When silicon at the aluminum position in a sheet of aluminum chloride (AlCl3) (site fraction 1/8) is calculated with DFT (PBE), the lattice parameter a is 6.039 Å, the thickness excluding van der Waals radii is 2.731 Å, the mean distance between the dopant and its 6 nearest neighbours is 2.403 Å and the areal strain based on area per atom is 0.572 %.
When the (11-20) surface plane of ordered In<sub>0.75</sub>Ga<sub>0.25</sub>P (R3m, rhombohedral) (6.1 Å thick film) is calculated with PBE+D3 (remark: doubtful: it includes the strain energy of another functional's geometry), the surface energy per unit area is 0.82 J m⁻².
When In substituting for Ba in Ba2ZrSnO6 (P4/mmm) (12.5% In) is calculated with DFT-LDA, the lattice parameter a is 5.823 Å, the c-axis length is 4.144 Å, the mean distance between the dopant and its 12 nearest neighbours is 2.897 Å and the volumetric strain based on volume per atom is -0.185 %.
When the (001) surface of WMo (Imma) (13.5 Å film) is calculated with DFT (PBEsol), the work function Φ is 4.78 eV.
When ordered Sr<sub>0.75</sub>Ca<sub>0.25</sub>Pb<sub>3</sub> (Im-3m, cubic) is calculated with DFT (PBEsol) (remark: doubtful: it includes the strain energy of another functional's geometry), the E<sub>mix</sub> (ref. SrPb<sub>3</sub> and CaPb<sub>3</sub>, both Pm-3m) is 0.468 meV atom⁻¹.
We ran MACE-MPA-0 (machine-learned potential) on the (110) surface plane of Hf<sub>2</sub>Pd (I4/mmm, tetragonal) (11.5 Å thick film) and found that its surface energy per unit area is 1.65 J m⁻².
When Sr<sub>3</sub>AlN<sub>3</sub> (P6<sub>3</sub>/m, hexagonal) is calculated with PET-OMat-S (machine-learned potential), the bulk modulus is 57 GPa.
Experiment gives InSe (phase not stated) an electron mass of 0.143 m_e. We ran r2SCAN meta-GGA on monoclinic InSe (C2/m) (remark: doubtful) and found that its effective mass of electrons is 0.22 m0.
When C substituting for Ge in GeSi2 (P-3m1) (1 in 8) is calculated with HSEsol, the computed maximum gap around the Fermi energy is 0.682 eV and the computed HOMO-LUMO energy gap ΔE<sub>HL</sub> is 0.682 eV.
Experiment gives CdS (P63mc) a band gap of 2.4 eV (295 K). When wurtzite CdS (P63mc) is calculated with DFT (PBEsol), the computed direct band gap is 1.051 eV.
We ran DFT (PBE) on W<sub>2</sub>MoCrN<sub>4</sub> (P-3m1, trigonal) (remark: doubtful: it includes the strain energy of another functional's geometry) and found that its heat of formation is -0.36 eV/atom.
We ran PBE+D3(BJ) on Sn substituting for Sb (4-fold site) in In3GaAs2Sb2 (Pm) (12.5% Sn) and found that its mean density of states in a window of roughly ±0.4 eV centred on E<sub>F</sub> is 0.391 states/eV per atom.
We ran DFT (PBE) on Ga on the Si site (site 2 of 3) in SnSi<sub>2</sub>Ge<sub>3</sub> (Cm, monoclinic) (substituted fraction x = 1/12) and found that its lattice parameter a is 7.090 Å, its unit-cell edge length b is 12.33 Å, its c-axis length is 7.100 Å, its mean distance between the dopant and its 4 nearest neighbours is 2.502 Å and its volumetric strain based on volume per atom is -0.018 %.
We ran DFT (PBE) on the (010) surface plane of La<sub>4</sub>S<sub>5</sub>O (Cm, monoclinic) (8.6 Å thick film) and found that its computed direct band gap is 2.390 eV.
When the (010) surface plane of BeZn<sub>2</sub>S<sub>2</sub>Se (Imm2, orthorhombic) (5.6 Å thick film) is calculated with DFT (PBE), the ionisation energy is 5.72 eV.
Measurements on CdTe (P63mc) find a band gap of 1.47 eV (film, UV-Vis absorption). We ran HSE06@PBE on the (11-20) surface plane of wurtzite CdTe (9.3 Å thick film) and found that its computed band gap is 2.20 eV.
We ran GFN1-xTB (tight binding) on ordered Mo<sub>0.5</sub>W<sub>0.5</sub>Se<sub>3</sub> (P4cc, tetragonal) and found that its volume is 26.3 Å³ per atom.
We ran DFT (PBEsol) on the (111) surface plane of SnF<sub>2</sub> (Fm-3m, cubic) (10.0 Å thick film) and found that its average nearest-neighbor distance ⟨d<sub>NN</sub>⟩ is 2.386 Å, its film thickness measured between the outermost atomic centers is 7.588 Å and its separation of the closest pair of atoms is 2.366 Å.
When FeTi2P2Cl2 (Cm) is calculated with DFT (PBEsol) (remark: doubtful), the lowest Γ-point phonon frequency excluding acoustic modes (imaginary reported as negative) is 119.7 cm-1.
In the lab, GeSe (orthorhombic (GeS-type, Pnma)) shows an ionisation energy of 5.47 eV (photoemission). When a 2D slab of rhombohedral GeSe (1-layer-thick film) is calculated with rev-vdW-DF2 (remark: doubtful), the ionisation energy is 6.32 eV.
When a sheet of Hf3ZrN4Cl4 (Cm) (1 layer) is calculated with optB88-vdW, the electron affinity χ is 4.77 eV.
When a neutral O monovacancy (site 1 of 6) in SnSiGeO<sub>6</sub> (P1, triclinic) (supercell size: 27 atoms) is calculated with HSE06 hybrid DFT, the computed maximum gap around the Fermi energy is 4.488 eV and the computed HOMO-LUMO energy gap ΔE<sub>HL</sub> is 4.488 eV.
We ran DFT (PBEsol) on NiAl4 (I4/m) and found that its heat of formation is -0.18 eV/atom.
We ran DFT (PBE) on the (110) surface plane of CdSnS<sub>2</sub> (P4/mmm, tetragonal) (11.1 Å thick film) and found that its work function Φ is 4.07 eV.
Experiment gives Bi2S3 (bismuthinite, Pnma) a density of 6.78 g/cm³. We ran r²SCAN+D3(BJ) on Bi2S3 (R-3m) and found that its lattice parameter a is 4.014 Å, its c-axis length is 28.04 Å, its D<sub>calc</sub> is 6.546 g/cm³, its average nearest-neighbor distance ⟨d<sub>NN</sub>⟩ is 2.773 Å and its average interlayer spacing is 9.346 Å.
When BaSrCoMnO<sub>5</sub> (Pmmm, orthorhombic) is calculated with r2SCAN meta-GGA, the net magnetization is 0.70 Bohr magnetons per atom.
We ran r2SCAN meta-GGA on O on the F site (site 5 of 5) in NaCoZr<sub>2</sub>F<sub>11</sub> (C2/m, monoclinic) (9.09% O-doped) and found that its lattice parameter a is 9.029 Å, its unit-cell edge length b is 6.806 Å, its c-axis length is 7.494 Å, its mean distance between the dopant and its 2 nearest neighbours is 1.939 Å and its volumetric strain based on volume per atom is -3.133 %.
When a neutral S vacancy in LiCrSSe (R3m) (28-atom cell) is calculated with RPBE, the net spin magnetization integrated over the cell is 23 Bohr magnetons and the largest atomic spin magnetic moment is 3.403 Bohr magnetons.
We ran DFT (PBEsol) on AgZn<sub>2</sub> (P6<sub>3</sub>/mmc, hexagonal) and found that its volume is 14.7 Å³ per atom.
We ran DFT (PBEsol) on Pd<sub>3</sub>Ag<sub>2</sub>CuSn<sub>2</sub> (Pmm2, orthorhombic) and found that its mean density of states in a window of roughly ±0.4 eV centred on E<sub>F</sub> is 0.388 states/eV per atom, its isotropic shear modulus μ (Hill approximation) is 34.22 GPa, its Young's modulus E in the Hill approximation is 95.08 GPa and its Poisson's ratio ν<sub>H</sub> in the Hill approximation is 0.389.
When the (001) surface plane of NiCu<sub>2</sub> (I4/mmm, tetragonal) (15.8 Å thick film) is calculated with MEAM (force field), the surface energy per unit area is 1.39 J m⁻².
When TiSn<sub>3</sub>S<sub>8</sub> (R-3m, rhombohedral) is calculated with DFT (PBE), the computed band gap is 0.47 eV.